compound  symmetry  system  method  result  experiment
Hf3ZrO  Pm-3m  -  MACE-MPA-0 (machine-learned potential)  VRH shear modulus G 52.79 GPa; Hill Young's modulus E_H 138.7 GPa; elastic stiffness constant C11 156.4 GPa; elastic stiffness constant C12 107.3 GPa; elastic stiffness constant C44 87.62 GPa; Poisson's ratio (Voigt–Reuss–Hill average) 0.313  -
CdHgZn2S4  P-42m  under +3.6% shear between [110] and [001]  HSE06  min. optical phonon freq. at Γ (imag. as negative) 44.55 cm-1  -
yttrium selenide fluoride (YSeF)  P4/nmm  -  HSE06  volume 21.3 A^3/atom  YSeF (Pnma): volume 21.28 Å³/atom (diffraction)
Cu3Se2  R32  -  r²SCAN  volume 16.8 A^3/atom  Cu3Se2 (P-421m): volume 17.56 Å³/atom (diffraction)
scandium orthoarsenate (ScAsO4)  I41/a  -  optB88-vdW  volume 10.6 A^3/atom  -
Ru5Ga  Cmmm  on the lattice of Fe5Ga  MACE-MPA-0 (machine-learned potential)  min. optical phonon freq. at Γ (imag. as negative) 78.81 cm-1  -
Sn2STeSe2  Cm  -  LDA  min. optical phonon freq. at Γ (imag. as negative) 43.54 cm-1  -
Mg3Ca  Pm-3m  -  WC  min. optical phonon freq. at Γ (imag. as negative) 153.5 cm-1  -